First-principles data

| Crystal | Space group | Case | Theory | Mean atomic volume [Å³ per atom] | measured |
|---|---|---|---|---|---|
| molybdenum phosphide | P-6m2 | - | PET-OMat-S (machine-learned potential) | 14.5 | volume = 14.35 Å³/atom (diffraction) |
| FeCoB2 | Pmc2_1 | - | PBE | 7.8 | - |
| rutile tantalum dioxide | P4_2/mnm | - | PET-OMat-S (machine-learned potential) | 12.0 | TaO2 (I41/a): volume = 11.31 Å³/atom (diffraction) |
| potassium lutetium sulfide | R-3m | at a pressure of 1 GPa | MACE-MPA-0 (machine-learned potential) | 24.6 | KLuS2 (R-3m) at ambient pressure: volume = 24.61 Å³/atom (301 K, diffraction) |